Ba2HgZnO4 [P4/mmm], +2% biaxial strain in the (001) plane / HSEsol / calculated band gap 1.09 eV
Ge7C [P3m1, No. 156], (0001) biaxial strain, ε = -0.8% / r2SCAN / calculated band gap 0.00 eV
Co6ZrSiGe5 [P6mm, No. 183] / r2SCAN / calculated band gap 0.00 eV
BVC2 [R3m] / r²SCAN+rVV10 / calculated band gap 0.00 eV
TaSnTe4 [P2/m, No. 10] / PW91 / calculated band gap 0.00 eV
Cu2In2S3Se [C2], -1.5% biaxial strain in the (001) plane / HSE06 / calculated band gap 0.74 eV; vs measured: CuInS1.5Se0.5 (alloy, I-42d): band gap = 1.3 eV (film, spray pyrolysis)
KBiHf2O6 [Amm2, No. 38] / PBE / calculated band gap 3.60 eV
CrNBr [Cmmm, No. 65], at 6 GPa / r2SCAN / calculated band gap 0.00 eV
magnesium germanium nitride (MgGeN2) [R3m, No. 160], at 5 GPa / GW (G0W0@PBE) / calculated band gap 1.49 eV; vs measured: MgGeN2 (Pna21): band gap = 4.28 eV (film, optical transmittance)
ZnTe [F-43m] / PBE0@PBE / calculated band gap 2.64 eV; vs measured: band gap = 2.25 eV (cubic, 300 K)
NiAs-type chromium(II) telluride, uniaxially strained by +2% along [11-20] / PBEsol / calculated band gap 0.00 eV; vs measured: unstrained CrTe (B8_1 (NiAs type), P63/mmc): band gap = 0 eV (metallic, no gap)
HfSSe [C2/m, No. 12] / HSE06 / calculated band gap 1.09 eV